Compound; Space group; Method; G-modulus [GPa]; E [GPa]; experiment
Ni3GaTe2; No. 194; r2SCAN; 22; 58; -
Mo2Tc2C3; No. 187; r2SCAN; 236; 582; -
c-Zr3N4; I-43d; r2SCAN; 110; 278; Zr3N4 (Pnma): Young's modulus 171.5 GPa (film, mean of five paired hardness and modulus readings)
CdCl2; No. 164; r²SCAN+rVV10; 11; 29; -
Hf2TaSi2; No. 127; r2SCAN; 122; 298; -
Li2MgPd2; No. 166; r2SCAN; 20; 56; -
AgCu2VO4; C2/c; r2SCAN; 18; 49; -
V2O4(SeO3); P212121; r2SCAN; 9; 24; -
Ba2Sc8Mg7Zr16C19; No. 164; r2SCAN; 56; 136; -
ordered ZnBe4Se3.5S1.5; No. 1; r²SCAN+rVV10; 52; 130; -
Ti4NbN5; No. 139; r2SCAN; 190; 472; -
CsAsSeS5; Pnma; r²SCAN+rVV10; 4; 10; -